Simulation summary

Task: estimate the PBE0 result for rhombohedral Sr3Al2O6 in R-3 (remark: without LO-TO splitting).
Answer: ω_max(Γ) 908 cm^-1

Q: What does r²SCAN0 give for calcite-type ScBO3 (remark: without LO-TO splitting)?
A: The ω_max(Γ) is 1278 cm^-1.

Q: What does r²SCAN+rVV10 give for tetragonal Cu3TaSe4 in I-42m (remark: without LO-TO splitting)?
A: The ω_max(Γ) is 265 cm^-1.

Q: What does r²SCANh give for X2-Sc2SiO5 (remark: without LO-TO splitting)?
A: The ω_max(Γ) is 1030 cm^-1.

Task: estimate the r²SCANh result for trigonal In2TeO6 in P321 (remark: without LO-TO splitting).
Answer: ω_max(Γ) 791 cm^-1

Q: What does r²SCAN+U give for SrMnSeO6 in P312 (remark: without LO-TO splitting)?
A: The ω_max(Γ) is 714 cm^-1.

Q: What does r²SCANh give for orthorhombic KNa2GaO3 in Pnma (remark: without LO-TO splitting)?
A: The ω_max(Γ) is 766 cm^-1.

Task: estimate the r²SCANh result for Ca5ZnO6 in C2/m (remark: without LO-TO splitting).
Answer: ω_max(Γ) 506 cm^-1

Q: What does r2SCAN give for zinc blende MgS (remark: without LO-TO splitting)?
A: The ω_max(Γ) is 338 cm^-1.
As measured, MgS (Fm-3m) has a highest zone-centre phonon of 240 cm⁻¹ (infrared spectroscopy).

Task: estimate the r²SCAN+U result for orthorhombic Al2VO5 in Cmcm (remark: without LO-TO splitting).
Answer: ω_max(Γ) 914 cm^-1

Task: estimate the r²SCANh result for hexagonal Be3N2 (remark: without LO-TO splitting).
Answer: ω_max(Γ) 1135 cm^-1

Task: estimate the r2SCAN result for InAl2N3 in Cmc21 (remark: without LO-TO splitting).
Answer: ω_max(Γ) 724 cm^-1

Task: estimate the r2SCAN result for Ba3SrLu2Bi2O12 in P-4m2 (remark: without LO-TO splitting).
Answer: ω_max(Γ) 722 cm^-1

Task: estimate the r2SCAN result for wurtzite-derived MgGeN2 (remark: without LO-TO splitting).
Answer: ω_max(Γ) 793 cm^-1

Q: What does r2SCAN give for ferroelectric LiNbO3 in R3c (remark: without LO-TO splitting)?
A: The ω_max(Γ) is 889 cm^-1.
As measured, LiNbO3 (R-3) has a highest zone-centre phonon of 738 cm⁻¹ (powder, Raman scattering).

Q: What does r²SCAN0 give for yavapaiite-type BaGe(PO4)2 (remark: without LO-TO splitting)?
A: The ω_max(Γ) is 1241 cm^-1.

Task: estimate the HSEsol result for Tl2SeBr6 in I4/m (remark: without LO-TO splitting).
Answer: ω_max(Γ) 220 cm^-1

Task: estimate the r2SCAN result for Sc6TeO12 in R-3 (remark: without LO-TO splitting).
Answer: ω_max(Γ) 755 cm^-1

Task: estimate the r²SCAN+U result for monoclinic CaV3O8 in C2/m (remark: without LO-TO splitting).
Answer: ω_max(Γ) 975 cm^-1

Task: estimate the r²SCAN+rVV10 result for monoclinic Rb2Sb4S7 in P21/c (remark: without LO-TO splitting).
Answer: ω_max(Γ) 349 cm^-1

Q: What does r2SCAN give for GaAlSb2 in R3m (remark: without LO-TO splitting)?
A: The ω_max(Γ) is 320 cm^-1.

Task: estimate the r²SCAN+rVV10 result for orthorhombic HgZn3Te4 in Pmn21 (remark: without LO-TO splitting).
Answer: ω_max(Γ) 188 cm^-1

Q: What does r2SCAN give for cubic ZnSc2S4 in Fd-3m (remark: without LO-TO splitting)?
A: The ω_max(Γ) is 379 cm^-1.

Q: What does r²SCAN+rVV10 give for tetragonal MgGa2SiN4 in I-42m (remark: without LO-TO splitting)?
A: The ω_max(Γ) is 812 cm^-1.

Task: estimate the r²SCAN+rVV10 result for Mg3CdS4 in Pmn21 (remark: without LO-TO splitting).
Answer: ω_max(Γ) 364 cm^-1

Task: estimate the r²SCAN+U result for triclinic Fe2P2O7 in P-1 (remark: without LO-TO splitting).
Answer: ω_max(Γ) 1114 cm^-1

Q: What does r2SCAN give for orthorhombic HfSnO4 in Cmmm (remark: without LO-TO splitting)?
A: The ω_max(Γ) is 778 cm^-1.

Task: estimate the r2SCAN result for monoclinic In10SnS14 in Pm (remark: without LO-TO splitting).
Answer: ω_max(Γ) 332 cm^-1

Q: What does r2SCAN give for orthorhombic YMoO3 in Pnma (remark: without LO-TO splitting)?
A: The ω_max(Γ) is 644 cm^-1.

Task: estimate the r2SCAN result for tetragonal AgAl3As2Te2 in P-4m2 (remark: without LO-TO splitting).
Answer: ω_max(Γ) 378 cm^-1

Q: What does r2SCAN give for orthorhombic BaLaGa3O7 in Cmm2 (remark: without LO-TO splitting)?
A: The ω_max(Γ) is 812 cm^-1.

Task: estimate the HSEsol result for rhombohedral ZnAlPS in R3m (remark: without LO-TO splitting).
Answer: ω_max(Γ) 465 cm^-1